cubic titanium monocarbide was studied in DFT (PBEsol), where its unit cell dimension a equals 4.293 Å, its volumetric mass density equals 5.026 g/cc, its mean distance to the closest neighbouring atom equals 2.147 Å and its mean interatomic distance between titanium and its 6 nearest neighbouring atoms equals 2.147 Å. Experiment gives it a = 4.32 Å and a density of 4.94 g/cm³ (fcc).
Within DFT (PBEsol), PbF2 (space group Fm-3m) (at 15 GPa) is found to have a unit cell dimension a of 5.623 Å, a volumetric mass density of 9.161 g/cc, a mean distance to the closest neighbouring atom of 2.435 Å, a minimum first-shell coordination distance d_min of F of 2.435 Å, a distance from fluorine to the furthest atom in its first coordination sphere of 2.435 Å and a volume change of -13.07 %. As measured, PbF2 (cubic, Fm-3m) at ambient pressure has a = 5.951 Å (single crystal). As measured, PbF2 (fluorite, Fm-3m) at ambient pressure has a density of 7.763 g/cm³ (single crystal, 291 K).
Within r2SCAN meta-GGA, platinum monosulfide (space group P42/mmc) (at 8 GPa) is found to have a unit cell dimension a of 3.407 Å, a length of lattice vector c of 6.106 Å, a volumetric mass density of 10.64 g/cc, a mean distance to the closest neighbouring atom of 2.287 Å, a minimum first-shell coordination distance d_min of Pt of 2.287 Å and a distance from platinum to the furthest atom in its first coordination sphere of 2.287 Å. Experimentally, PtS (cooperite, P42/mmc) at ambient pressure has a density of 10.254 g/cm³ (X-ray). Experimentally, PtS (tetragonal, P42/mmc) at ambient pressure has a = 3.477 Å.
Within DFT (PBEsol), lithium fluoride (space group Fm-3m) is found to have a unit cell dimension a of 4.003 Å, a volumetric mass density of 2.686 g/cc, a mean distance to the closest neighbouring atom of 2.002 Å and a mean interatomic distance between lithium and its 6 nearest neighbouring atoms of 2.002 Å. As measured, it has a = 4.02 Å and a density of 2.638 g/cm³ (halite type, X-ray density).
Within DFT (PBEsol), antifluorite lithium telluride (space group Fm-3m) (at 3 GPa) is found to have a unit cell dimension a of 6.259 Å, a volumetric mass density of 3.833 g/cc, a mean distance to the closest neighbouring atom of 2.710 Å, a minimum first-shell coordination distance d_min of Te of 2.710 Å, a distance from tellurium to the furthest atom in its first coordination sphere of 2.710 Å and a volume change of -8.778 %. Measurements on Li2Te (fluorite, Fm-3m) at ambient pressure find a = 6.5 Å (X-ray diffraction) and a density of 3.39 g/cm³ (X-ray).
Within DFT (PBEsol), NaCl-type potassium hydride is found to have a unit cell dimension a of 5.604 Å, a volumetric mass density of 1.514 g/cc, a mean distance to the closest neighbouring atom of 2.802 Å and a mean interatomic distance between potassium and its 6 nearest neighbouring atoms of 2.802 Å. Experimentally, KH (Fm-3m) has a = 5.711 Å (rock salt) and a density of 1470 kg/m³ (298 K).
Within DFT (PBEsol), ordered AlAs0.5Sb0.5 (space group P-4m2) is found to have a unit cell dimension a of 4.184 Å, a length of lattice vector c of 5.918 Å, a volumetric mass density of 4.018 g/cc, a mean distance to the closest neighbouring atom of 2.532 Å, a minimum first-shell coordination distance d_min of As of 2.500 Å and a distance from arsenic to the furthest atom in its first coordination sphere of 2.500 Å.
α-tantalum metal (at 16 GPa) was studied in DFT (PBEsol), where its unit cell dimension a equals 3.208 Å, its volumetric mass density equals 18.19 g/cc, its mean distance to the closest neighbouring atom equals 2.779 Å, its minimum first-shell coordination distance d_min of Ta equals 2.779 Å, its distance from tantalum to the furthest atom in its first coordination sphere equals 2.779 Å and its volume change equals -6.662 %. In experiments on Ta (Im-3m) at ambient pressure, the density is 16600 kg/m³ (at STP). In experiments on Ta (cubic, Im-3m) at ambient pressure, a = 3.306 Å (powder).
3C-SiC (space group F-43m) was studied in r2SCAN meta-GGA, where its unit cell dimension a equals 4.355 Å, its volumetric mass density equals 3.224 g/cc, its mean distance to the closest neighbouring atom equals 1.886 Å and its mean interatomic distance between carbon and its 4 nearest neighbouring atoms equals 1.886 Å. In the lab, SiC (F-43m) shows a = 4.36 Å (β, cubic, 300 K) and a density of 3.17 g/cm³ (β, fcc).
Within r2SCAN meta-GGA, RbO3Br (space group R3m) is found to have a unit cell dimension a of 6.198 Å, a length of lattice vector c of 8.061 Å, a volumetric mass density of 3.963 g/cc, a mean distance to the closest neighbouring atom of 1.950 Å, a minimum first-shell coordination distance d_min of Rb of 3.057 Å and a distance from rubidium to the furthest atom in its first coordination sphere of 3.140 Å. Measurements on it find a = 6.2, c = 8.12 Å (G0_7 type).
α-germanium monotelluride (-0.75% biaxial strain in the (0001) plane) was studied in r2SCAN meta-GGA, where its unit cell dimension a equals 4.155 Å, its length of lattice vector c equals 11.11 Å, its volumetric mass density equals 6.001 g/cc, its mean distance to the closest neighbouring atom equals 2.805 Å, its minimum first-shell coordination distance d_min of Ge equals 2.805 Å and its distance from germanium to the furthest atom in its first coordination sphere equals 3.290 Å. Measurements on unstrained GeTe (R3m) find a = 4.163 Å (powder X-ray diffraction). Measurements on unstrained GeTe (rhombohedral, R3m) find a density of 6.19 g/cm³.
HfSiC2 (space group P3m1) was studied in DFT (PBEsol), where its unit cell dimension a equals 3.365 Å, its length of lattice vector c equals 5.320 Å, its volumetric mass density equals 7.342 g/cc, its mean distance to the closest neighbouring atom equals 1.945 Å, its minimum first-shell coordination distance d_min of C equals 1.849 Å and its distance from carbon to the furthest atom in its first coordination sphere equals 2.233 Å.
rutile iridium dioxide (-1.2% biaxial strain in the (001) plane) was studied in DFT (PBEsol), where its unit cell dimension a equals 4.418 Å, its length of lattice vector c equals 3.178 Å, its volumetric mass density equals 12.01 g/cc, its mean distance to the closest neighbouring atom equals 1.938 Å, its minimum first-shell coordination distance d_min of Ir equals 1.938 Å and its distance from iridium to the furthest atom in its first coordination sphere equals 1.983 Å. When unstrained IrO2 (rutile, P42/mnm) is measured, a = 4.499, c = 3.153 Å (300 K, synchrotron powder XRD). When unstrained IrO2 (tetragonal, P42/mnm) is measured, the density is 11.7 g/cm³ (298 K).
Within r2SCAN meta-GGA, LiAlSi (space group F-43m) (at 5 GPa) is found to have a unit cell dimension a of 5.780 Å, a volumetric mass density of 2.133 g/cc, a mean distance to the closest neighbouring atom of 2.503 Å, a minimum first-shell coordination distance d_min of Si of 2.503 Å, a distance from silicon to the furthest atom in its first coordination sphere of 2.503 Å and a volume change of -6.453 %. Measurements on LiAlSi (MgAgAs type, F-43m) at ambient pressure find a = 5.922 Å.
Within DFT (PBEsol), LiBGeO4 (space group I-4) (+0.8% biaxial strain in the (001) plane) is found to have a unit cell dimension a of 4.549 Å, a length of lattice vector c of 6.844 Å, a volumetric mass density of 3.620 g/cc, a mean distance to the closest neighbouring atom of 1.594 Å, a minimum first-shell coordination distance d_min of B of 1.478 Å and a distance from boron to the furthest atom in its first coordination sphere of 1.478 Å. In the lab, unstrained LiBGeO4 (I-4) shows a = 4.501, c = 6.898 Å.
Within DFT (PBEsol), Ru3Ni (space group P-6m2) is found to have a unit cell dimension a of 2.665 Å, a length of lattice vector c of 8.287 Å, a volumetric mass density of 11.79 g/cc and a mean distance to the closest neighbouring atom of 2.572 Å.